## HfTaC2 [P4/mmm], keeping the VTaC2 lattice
PBEsol results
B_0: 514 GPa

## AuLi3 [Pm-3m]
PBEsol results
B_0: 37 GPa

## CuFeNi6 [Cmmm]
SevenNet-0 (machine-learned potential) results
B_0: 180 GPa

## gamma-InSe
PBE+D3 results
B_0: 27 GPa
experiment: bulk modulus 35 GPa (3-layer polytype, ultrasonic measurement)

## fcc Co
optB86b-vdW results
B_0: 228 GPa
experiment: bulk modulus 182 GPa (300 K)

## delafossite AgInO2 [R-3m]
r²SCAN+rVV10 results
B_0: 131 GPa

## fcc Cu
PBE results
B_0: 141 GPa
experiment: bulk modulus 137.8 GPa

## SnSi4C5 [P3m1]
GFN1-xTB (tight binding) results
B_0: 199 GPa

## ReMoO6 [P6/mmm]
PET-OMAD-S (machine-learned potential) results
B_0: 177 GPa

## hcp Ag [P63/mmc], started as hcp
EAM (force field) results
B_0: 105 GPa
experiment: Ag (cubic, Fm-3m): bulk modulus 102 GPa (298 K, adiabatic)

## W3Ag [R-3m]
MACE-MPA-0 (machine-learned potential) results
B_0: 254 GPa

## CsCl-type ZnTi
r²SCAN results
B_0: 126 GPa

## Al5P2As2Sb [I-4m2]
MACE-MPA-0 (machine-learned potential) results
B_0: 81 GPa

## L12 AuCu3 [Pm-3m], on the lattice of PdCu3
PW91 results
B_0: 213 GPa
experiment: unstrained AuCu3 (Pm-3m): bulk modulus 152 GPa

## Ag2AuSn [Pmm2]
MACE-MPA-0 (machine-learned potential) results
B_0: 71 GPa

## BiInNi2O6 [R3]
PET-OMat-S (machine-learned potential) results
B_0: 140 GPa

## Pt4SiGe3 [Pm]
PET-OMat-S (machine-learned potential) results
B_0: 149 GPa

## PbSi5C2Ge4 [Cm]
PET-OMat-S (machine-learned potential) results
B_0: 82 GPa

## In2Ga3N5 [C2]
PBE results
B_0: 149 GPa

## B2 MgY [Pm-3m], started as CsCl type
PET-OMat-S (machine-learned potential) results
B_0: 40 GPa
experiment: bulk modulus 42 GPa (Voigt average from measured stiffnesses)

## HfScAuGa [F-43m]
PET-OMat-S (machine-learned potential) results
B_0: 106 GPa

## AsAlNP [R3m]
LDA results
B_0: 96 GPa

## AgH [P63mc]
MACE-MPA-0+D3(BJ) (machine-learned potential) results
B_0: 99 GPa

## Ga3PAs2 [Imm2]
GFN1-xTB (tight binding) results
B_0: 60 GPa

## Li16Sb2N8O [R-3]
SevenNet-l3i5 (machine-learned potential) results
B_0: 83 GPa

## Al2NP [Cm]
PBEsol results
B_0: 117 GPa

## ScInO3 [R32]
PBEsol results
B_0: 177 GPa

## Ga5AlAs6 [C222]
PET-OMat-S (machine-learned potential) results
B_0: 60 GPa

## wurtzite InN [P63mc]
PBEsol results
B_0: 135 GPa
experiment: bulk modulus 126 GPa (powder)

## ScIrAs [P-62m]
PET-MAD-S 1.6 (machine-learned potential) results
B_0: 155 GPa

## TaSi3C4 [P3m1]
GFN1-xTB (tight binding) results
B_0: 180 GPa

## PbS [Fm-3m], keeping the PbSe lattice
rev-vdW-DF2 results
B_0: 35 GPa
experiment: unstrained PbS (Fm-3m): bulk modulus 62 GPa (298 K, adiabatic)